Within r2SCAN meta-GGA, Y2NiAl4Si2 [I4/mmm] is found to have a V/N of 18 A^3/atom.

Within r2SCAN+rVV10, NaZn(OH)3·3H2O [P-1] is found to have a V/N of 8 A^3/atom.

Within r2SCAN+rVV10, RbK2AcCl6 [P21/c] is found to have a V/N of 34 A^3/atom.

ZnZr6N4 [Cmcm] was studied in r2SCAN meta-GGA, where its V/N equals 14 A^3/atom.

Within r2SCAN meta-GGA, La6Pd2N [P21/c] is found to have a V/N of 29 A^3/atom.

Within r2SCAN meta-GGA, ZrIrIn2 [Cmcm] is found to have a V/N of 20 A^3/atom.

Within r2SCAN meta-GGA, Ag3Au12Zn [P4/mmm] is found to have a V/N of 17 A^3/atom.

LaCu2GeP [P4/nmm] was studied in r2SCAN meta-GGA, where its V/N equals 17 A^3/atom.

HfNi2Ir [P4/mmm] was studied in r2SCAN meta-GGA, where its V/N equals 14 A^3/atom.

Within r2SCAN meta-GGA, Sc8SiAs3Te4 [R-3m] is found to have a V/N of 23 A^3/atom.

As measured, C16H8N4 (P21/c) has a volume of 10.64 Å³/atom (296 K, diffraction). Within r2SCAN+rVV10, C16H8N4 [P21/c] is found to have a V/N of 10 A^3/atom.

Within r2SCAN meta-GGA, Ba6IrAu3 [P21/c] is found to have a V/N of 40 A^3/atom.

Within r2SCAN+U, Na2WMoO6 [P21/c] is found to have a V/N of 11 A^3/atom.

Experimentally, Cs2Cu3ZrF12 (P21/m) has a volume of 16.13 Å³/atom (125 K, diffraction). Within r2SCAN+U, Cs2Cu3ZrF12 [P21/m] is found to have a V/N of 16 A^3/atom.

Within r2SCAN+rVV10, C10H15NO2S [P21] is found to have a V/N of 9 A^3/atom.

Sc2Ni2Ga [Immm] was studied in r2SCAN meta-GGA, where its V/N equals 16 A^3/atom.